Simulation summary

Task: estimate the DFT-PBEsol result for Co1 Cs3 S3 [Cmcm].
Answer: calculated smallest direct gap 0.45 eV

Q: What does hybrid DFT (HSE06) give for Cl2 Hg1 O4 Si2 [P-1]?
A: The calculated smallest direct gap is 4.24 eV.

Q: What does DFT (r2SCAN) give for Cu1 O4 U1 [P2_1/c]?
A: The calculated smallest direct gap is 1.50 eV.

Task: estimate the hybrid DFT (HSE06) result for Ba1 F9 Li1 Mg1 Pb2 [Cm].
Answer: calculated smallest direct gap 6.18 eV and ρ 6.41 g cm⁻³

Task: estimate the HSEsol result for Ag1 Ba1 Se3 Y1 [Cmcm].
Answer: calculated smallest direct gap 2.28 eV, ρ 6.05 g cm⁻³ and E_hull (compound itself excluded from the hull) -29 meV/atom

Q: What does hybrid DFT (HSE06) give for Cd1 Cs1 Ga1 S3 [P222_1]?
A: The calculated smallest direct gap is 2.98 eV.

Q: What does hybrid DFT (HSE06) give for Cs2 F6 Pt1 [P-3m1]?
A: The calculated smallest direct gap is 4.98 eV.

Task: estimate the hybrid DFT (HSE06) result for H2 O5 Si3 [Ama2].
Answer: calculated smallest direct gap 8.23 eV

Task: estimate the HSE06+D3 result for Tl4BaSe3 [I4/mcm].
Answer: calculated smallest direct gap 0.84 eV and ρ 8.51 g cm⁻³

Q: What does DFT (r2SCAN) give for Fe1 O1 S1 Sr1 [I2_12_12_1]?
A: The calculated smallest direct gap is 0.93 eV.

Task: estimate the hybrid DFT (HSE06) result for Ca1 F10 Hg4 [R-3m].
Answer: calculated smallest direct gap 3.24 eV

Q: What does hybrid DFT (HSE06) give for Ca4 P2 Te1 [R-3m]?
A: The calculated smallest direct gap is 2.83 eV, the ρ is 2.91 g cm⁻³ and the E_hull (compound itself excluded from the hull) is 10 meV/atom.

Q: What does r2SCAN+U give for Mn1 O6 Pb2 Si1 [R3]?
A: The calculated smallest direct gap is 2.57 eV.

Task: estimate the r2SCANh result for RaTiO3 [Pm-3m].
Answer: calculated smallest direct gap 2.83 eV, calculated Eg^SOC 2.60 eV, ρ 8.12 g cm⁻³ and E_hull (compound itself excluded from the hull) 31 meV/atom

Task: estimate the hybrid DFT (HSE06) result for UCI [C2/m].
Answer: calculated smallest direct gap 0.39 eV

Task: estimate the r2SCAN+U result for Mn3 O10 V3 [P-1].
Answer: calculated smallest direct gap 0.96 eV

Q: What does hybrid DFT (HSE06) give for rocksalt SrO?
A: The calculated smallest direct gap is 4.88 eV, the ρ is 5.03 g cm⁻³ and the E_hull (compound itself excluded from the hull) is -777 meV/atom.
In the lab, it shows a smallest direct gap of 5.79 eV (at X, at an unstated temperature, by optical measurements, on a single crystal) and a density of 5.04 g/cm³.

Q: What does r2SCAN+U give for Ba2MnSi2O7 [P-421m]?
A: The calculated smallest direct gap is 3.50 eV.

Task: estimate the hybrid DFT (HSE06) result for cubic K3ScF6 [Fm-3m].
Answer: calculated smallest direct gap 8.49 eV

Task: estimate the r2SCANh result for CdGaAlS4 [I-4].
Answer: calculated smallest direct gap 3.79 eV and ρ 3.52 g cm⁻³

Task: estimate the hybrid DFT (HSE06) result for Ba2 Na2 O1 Te2 [I4/mmm].
Answer: calculated smallest direct gap 2.90 eV and ρ 4.29 g cm⁻³

Q: What does hybrid DFT (HSE06) give for NbBe2H9 [P1]?
A: The calculated smallest direct gap is 4.25 eV.

Q: What does DFT (r2SCAN) give for Cu2 O5 Y2 [C2/c]?
A: The calculated smallest direct gap is 2.07 eV.

Task: estimate the hybrid DFT (HSE06) result for Fe1 Li2 N2 [Ibam].
Answer: calculated smallest direct gap 1.72 eV